With r²SCAN, we obtain for Rb2BeO2 [#12] a Bader partial charge averaged over Rb sites of 0.82 e, a Bader partial charge averaged over Be sites of 1.72 e and a Bader partial charge averaged over O sites of -1.68 e.

Calculations on (NH4)2Cd3(SO4)3(OH)2·2H2O [Cmc21] with r2SCAN+SOC yield a SOC-corrected r2SCAN band gap of 4.21 eV.

With r²SCAN, we obtain for the 119Sn Mössbauer resonance in IrSn2 [#225] a Sn IS vs. CaSnO3 or SnO2 of 1.73 mm/s and a tin quadrupole splitting Δ of 0.00 mm/s.

With r2SCAN+rVV10, we obtain for C8H20N2O4 [#2] a Bader partial charge averaged over C sites of 0.49 e, a Bader partial charge averaged over H sites of 0.18 e, a Bader partial charge averaged over O sites of -1.27 e and a Bader partial charge averaged over N sites of -1.25 e.

With r2SCAN+U, we obtain for ZnCo3(P2O7)2 [#14] a volume of 10.7 Å3/atom.

Calculations on Ba5Mg4Zn4 [#87] with r²SCAN yield a λ_dip (reflectance) of 460 nm and a reflectance R(λ_dip) of 54 %.

Calculations on Mn2NbV3O12 [Pm] with r2SCAN+U yield a hole effective mass at 4 degrees from the direction perpendicular to the bc plane of 0.86 m₀, a m* of holes at 4° from the c-axis of 1.3 m₀ and a m*_h,b of 8.5 m₀.

Calculations on samarium orthovanadate (SmVO4) [#88] with r²SCAN yield a C11 of 240 GPa, a C12 of 126 GPa, a C13 of 106 GPa, a C33 of 216 GPa, a C44 of 61.0 GPa and a C66 of 77.5 GPa.

With r²SCAN, we obtain for KSrBP2O8 [#9] a m*_h,b of 18 m₀, a m_h* at 16° from [101] of 19 m₀ and a m_h* at 5° from [10−1] of 45 m₀.

Calculations on Mg2Au3Zn4 [#12] with r²SCAN yield a Bader partial charge averaged over Mg sites of 1.61 e, a Bader partial charge averaged over Au sites of -1.19 e and a Bader partial charge averaged over Zn sites of 0.09 e.

Calculations on Pb5MnS6 [#12] with HSE06 yield a theoretical energy band gap of 1.40 eV.

Calculations on Rb2CaEuBi2 [P-4m2] with r2SCAN+rVV10 shifted to the HSE06 gap yield a long-wavelength limit of the optical refractive index n_∞ of 2.45, a high-frequency dielectric constant ε_∞ of 5.99, a refractive index n (λ = 589 nm) of 2.71, a zero-frequency electronic birefringence Δn(0) of 0.060, an optical birefringence at 589 nm of 0.140 and an absorption threshold for vertical transitions at α = 1 μm⁻¹ of 1.54 eV.

With r²SCAN, we obtain for alpha-copper(II) diphosphate a Θ_CW of -79 K. In experiments on it, the Curie-Weiss temperature is -61 K (from the magnetic susceptibility, on a powder).

Calculations on Tb(SO4)(OH) [#14] with r2SCAN shifted to the HSE06 gap yield a long-wavelength limit of the optical refractive index n_∞ of 1.70, a high-frequency dielectric constant ε_∞ of 2.89, a refractive index n (λ = 589 nm) of 1.72, a zero-frequency electronic birefringence Δn(0) of 0.015, an optical birefringence at 589 nm of 0.015 and a ν_d of 73.

Calculations on BaInAlTe4 [P4/nbm] with r2SCAN shifted to the HSE06 gap+SOC yield a theoretical E_onset − E_g of 0.47 eV, an absorption threshold for vertical transitions at α = 10 μm⁻¹ of 2.52 eV, a direct absorption coefficient at 589 nm of 1.5 per μm and an ideal solar cell efficiency for a 0.5 μm thick absorber with direct absorption only of 19.2 %.

Calculations on HfZrNi4 [#216] with r²SCAN yield an unscreened Drude plasma frequency ħω_p of 3.22 eV, a lowest-energy plasmon of 11.37 eV, a −ε_1/ε_2 at 633 nm of 0.49, a solar energy absorption of an opaque layer of 35 %, a luminous transmittance of a 10 nm thick film of 20 % and a ⟨ε_2^inter⟩ (800–2500 nm) of 54.

With HSE06, we obtain for Na4Mn2O5 [Fddd] a theoretical smallest direct band-gap energy E_g,dir of 3.60 eV.

With r²SCAN, we obtain for MAX-phase V2GaC (remark: metallic, and in good metals electrons carry most of the heat) an electron thermal conductivity k_e at room temperature (WF law) of 34 W/(m·K), a bulk/shear modulus ratio of 1.43, a longitudinal sound velocity of 7.51 km s⁻¹, a S-wave velocity V_S of 4.51 km s⁻¹, an average sound velocity of 4.99 km s⁻¹, a Debye characteristic temperature of 653 K and a minimum lattice thermal conductivity of 1.8 W/(m·K).

Calculations on ScCuGa2 [#62] with r²SCAN yield a Bader partial charge averaged over Sc sites of 1.52 e, a Bader partial charge averaged over Cu sites of -0.50 e and a Bader partial charge averaged over Ga sites of -0.51 e.

Calculations on β-tungsten monoboride with r²SCAN yield an absorptive part of the interband relative permittivity at 3 eV of 13 and an absorptive part of the interband relative permittivity at 5 eV of 13.

With r²SCAN, we obtain for ScHfN2 [#123] (remark: metallic, and in good metals electrons carry most of the heat) an electron thermal conductivity k_e at room temperature (WF law) of 73 W/(m·K), a bulk/shear modulus ratio of 1.32, a longitudinal sound velocity of 7.44 km s⁻¹, a S-wave velocity V_S of 4.57 km s⁻¹, an average sound velocity of 5.04 km s⁻¹, a Debye characteristic temperature of 667 K and a minimum lattice thermal conductivity of 1.8 W/(m·K).

With r²SCAN, we obtain for La3Au2Zn2Ge4 [#71] a Bader partial charge averaged over La sites of 1.59 e, a Bader partial charge averaged over Au sites of -1.16 e, a Bader partial charge averaged over Zn sites of 0.08 e and a Bader partial charge averaged over Ge sites of -0.65 e.

Calculations on Cu6NiGeS8 [F-43m] with r²SCAN yield a magnetization of 0.034 T and a spin polarization at E_F of -7 %.

Calculations on PdCu4Au [#216] with r²SCAN yield an average volume of palladium atoms by Bader partitioning of 16.2 Å3, an average volume of copper atoms by Bader partitioning of 10.9 Å3 and an average volume of gold atoms by Bader partitioning of 18.4 Å3.